First-principles data

[HSE06] ordered SnS0.25Se1.75, two-dimensional structure (remark: doubtful): electron affinity = 5.2 eV
[PBE] InGa2Al3P6 (space group P1): hole mass (harmonic mean over directions) = 0.279 m_e
[r2SCAN] Hf3Ti3Cr2N8 (space group Immm): net magnetic moment = 0.3 μB/atom
[PBE+D3(BJ)] NbMoS4 (space group P-6m2), Ta incorporated on the Nb sublattice, site fraction 1/4: lattice constant a = 3.227 Å, lattice constant c = 11.98 Å, mean distance from the doped site to its 6 nearest neighbours = 2.446 Å, change in volume per atom = 0.164 %
[PBEsol] cubic zinc selenide: calculated widest gap near the Fermi level = 1.231 eV, calculated gap between filled and empty levels = 1.231 eV; vs measured: band gap = 2.6 eV (300 K)
[HSE06] ordered GaTe0.375Se0.125S0.5, two-dimensional structure: calculated band gap = 2.6 eV
[PBEsol] ordered Ge0.5Si2.5N4 (space group Pm): mean electronic relative permittivity = 4.442, long-wavelength refractive index (mean over directions) = 2.108
[PBE] WMoTe4 (space group C2/m), sheet, 1 layer: electron affinity = 3.7 eV
[PBEsol] tantalum digermanide (TaGe2) (space group P6_222), (0001) surface plane, thickness t = 11.2 Å: work function = 4.4 eV
[RPBE] ordered Cs0.25K0.75NaSe (space group P-43m): hole mass (harmonic mean over directions) = 3.402 m_e
[PBE] magnesium (Mg) (space group Fm-3m), (001) surface plane, thickness t = 11.3 Å: work function = 3.5 eV; vs measured: Mg (phase not stated): work function = 3.66 eV (relatively uncertain value, photoemission)
[PBE+D3(BJ)] stage-2 LiC12, two-dimensional structure, 2L: density of states within about 0.2 eV of the Fermi level = 0.141 states/eV per atom
[PBEsol] SrLa, slab model of the (11-20) surface, ~8 Å thick, outermost Sr replaced by Ba: density of states within about 0.2 eV of the Fermi level = 1.865 states/eV per atom
[r2SCAN] ordered Sn0.5GeSi1.5N4 (space group C2/m), In incorporated on the Ge sublattice, doped with 12.5% indium (remark: doubtful: the moment doesn't fit the electron count, so bands are partly filled on this k-mesh): net spin moment of the cell = 0.778 μB, largest spin moment on one atom = 0.077 μB
[LDA] L10 NiCu (110), thickness t = 7.1 Å (remark: doubtful): density of states within about 0.2 eV of the Fermi level = 1.416 states/eV per atom
[PBEsol] ordered AlAs0.2Sb0.8 (11-20) (space group R3m), thickness t = 8.6 Å: electron affinity = 4.3 eV
[PBE] AlInI6O18 (space group P3): calculated band gap = 3.3 eV
[HSE06@PBE] AlSi2TaO8 (space group I-4m2): calculated band gap = 6.0 eV
[HSE06@PBE] ordered Mg0.25Zn0.75O (010) (space group Cm), thickness t = 4.9 Å: calculated smallest direct gap = 3.641 eV; vs measured: Mg0.25Zn0.75O (alloy, wurtzite, P63mc): band gap = 3.8 eV (film, 300 K, optical absorption)
[PBE+rVV10L] Ti3MoCN (010) (space group Imm2), thickness t = 4.2 Å: density of states within about 0.2 eV of the Fermi level = 0.837 states/eV per atom
[PBE] BiSbTe (space group P3m1), (11-20) surface, 6.6 Å film: ionization energy = 4.2 eV
[LDA] ordered Sn0.2Si0.8C (space group I-4), neutral Si monovacancy, 30 atoms per supercell: net spin moment of the cell = 2 μB, largest spin moment on one atom = 0.518 μB
[PBE] magnesium chromite (MgCr2O4) (space group I4_1/amd), neutral O monovacancy, 28 atoms per supercell: net spin moment of the cell = 0.000 μB, largest spin moment on one atom = 3.179 μB
[PBEsol] Si2GeN4 (space group Imma) (remark: doubtful): energy of mixing from Ge3N4 and Si3N4 in the Fd-3m structure = 62.77 meV/atom